Within HSE06, a Ga$_{\mathrm{Zn}}$ center in Ag$_2$ZnI$_4$ (silver zinc iodide) [Pmn2$_1$, orthorhombic] (1 out of 4) is found to have a theoretical largest E$_g$ near the Fermi energy of 1.399 eV, a theoretical energy separation between the highest filled and lowest empty states of 0.793 eV, a total spin magnetic moment of the cell of 1 μ_B and a largest atomic spin magnetic moment of 0.288 μ_B.
W$_3$MoS$_2$Se$_6$ [Cm, monoclinic] was studied in HSE12s, where its theoretical largest E$_g$ near the Fermi energy equals 1.371 eV and its theoretical energy separation between the highest filled and lowest empty states equals 1.371 eV.
In3Al3P2As4 [P3m1] was studied in HSE06, where its theoretical largest E$_g$ near the Fermi energy equals 1.335 eV and its theoretical energy separation between the highest filled and lowest empty states equals 1.335 eV.
Within HSE06, Si$_7$C$_2$Ge$_5$ [C2, monoclinic] is found to have a theoretical largest E$_g$ near the Fermi energy of 1.071 eV and a theoretical energy separation between the highest filled and lowest empty states of 1.071 eV.
Within HSE06, Na$_2$CdGeSe$_4$ [I$\bar{4}$, tetragonal] is found to have a theoretical largest E$_g$ near the Fermi energy of 2.563 eV and a theoretical energy separation between the highest filled and lowest empty states of 2.563 eV.
A neutral Se interstitial in Sc2Se3 [C2/c] (30-atom cell) was studied in DD-r²SCANH, where its theoretical largest E$_g$ near the Fermi energy equals 1.519 eV and its theoretical energy separation between the highest filled and lowest empty states equals 1.519 eV. As measured, undoped Sc2Se3 (Fddd) has a band gap of 2.13 eV.
Within HSE06, a neutral Va$_{\mathrm{O}}$ center (next to 2 Ni and 2 Ti) in NiTi$_2$O$_5$ (nickel titanium oxide) [Cmcm, orthorhombic] (supercell of 48 atoms) (remark: doubtful) is found to have a theoretical largest E$_g$ near the Fermi energy of 1.341 eV.
A Cd$_{\mathrm{Zn}}$ center (site 3 of 8) in Zn$_2$SSe [P1, triclinic] (1 out of 16) was studied in r2SCAN, where its theoretical largest E$_g$ near the Fermi energy equals 2.111 eV and its theoretical energy separation between the highest filled and lowest empty states equals 2.111 eV.
Within LDA, InAl$_3$P$_2$As$_2$ [P3m1, trigonal] is found to have a theoretical largest E$_g$ near the Fermi energy of 1.401 eV and a theoretical energy separation between the highest filled and lowest empty states of 1.401 eV.
P substituting for O in Na2CdTiO4 [I-4] (1 in 16) was studied in PBEsol+U, where its theoretical largest E$_g$ near the Fermi energy equals 1.114 eV and its theoretical energy separation between the highest filled and lowest empty states equals 0.425 eV.
A Cd$_{\mathrm{Al}}$ center in BaBi$_2$Al$_2$O$_7$ (barium bismuth aluminum oxide) [R32, rhombohedral] (25% Cd-doped) was studied in B1WC, where its theoretical largest E$_g$ near the Fermi energy equals 2.025 eV, its theoretical energy separation between the highest filled and lowest empty states equals 1.601 eV, its total spin magnetic moment of the cell equals 1 μ_B and its largest atomic spin magnetic moment equals 0.314 μ_B.
Within HSE06, a Cl$_{\mathrm{As}}$ center in chalcopyrite ZnGeAs$_2$ (1 out of 16) is found to have a theoretical largest E$_g$ near the Fermi energy of 0.283 eV and a theoretical energy separation between the highest filled and lowest empty states of 0.000 eV. When undoped ZnGeAs2 (I-42d) is measured, the band gap is 1.15 eV.